Calculated properties

crystal  symmetry  method  remark  calculated E_gap [eV]  measured
Fe31Si  Fm-3m  DFT (r2SCAN)  -  0.00  -
MgZn2O3  Imm2  evGW0  -  4.23  MgZn2O3 (alloy, P63mc): band gap 3.99 eV (film, optical transmission)
beta-NaAlO2  -  DD-r2SCANH  -  8.18  -
hexagonal YGaO3  P63cm  hybrid DFT (HSE06)  -  4.76  -
Bi2Ge3O9  P63/m  hybrid DFT (HSE06)  -  4.53  -
LiY(SeO4)2  I-4  hybrid DFT (HSE06)  -  5.71  -
YInSe2  R-3m  r2SCAN+rVV10  -  0.87  -
Ba2La4CuPtO10  Cmmm  hybrid DFT (HSE06)  -  3.29  -
Ca8In16O31S  R3m  r2SCANh  -  3.09  -
HgCTe  Pmma  r2SCAN+rVV10  -  0.00  -
Cu8Mg4Ge4AsTe15  Cm  HSEsol  -  0.00  -
Cu2MgSiSeS3  Cm  DD-r2SCANH with spin-orbit coupling  -  3.00  -
NaAgGe  Pnma  DFT (r2SCAN)  -  0.00  -
InAsSe3  Cmc21  G0W0 with spin-orbit coupling  -  1.21  -
HoIn7Sb24S48  Cm  HSE06+D3  4f levels left out  1.88  -
Ba2CuO2Br  R-3m  hybrid DFT (HSE06)  -  3.82  -
SrTeO4  Pbcn  DD-RSH-CAM with spin-orbit coupling  -  6.53  -
CaTi4N6  C2/m  hybrid DFT (HSE06)  -  1.15  -
Zn7MnIn16O32  P-43m  r2SCANh  -  1.91  -
LiBa2ReN4  P21/m  hybrid DFT (HSE06)  -  2.83  -
BaTiV2O8  P-3m1  hybrid DFT (HSE06)  -  3.76  -
TbAs3S6  P21/m  hybrid DFT (HSE06)  4f levels left out  1.33  -
AlTaBr8  Cmcm  DD-r2SCANH with spin-orbit coupling  -  3.98  -
Zr3O3N2  Cmcm  hybrid DFT (HSE06)  -  4.08  -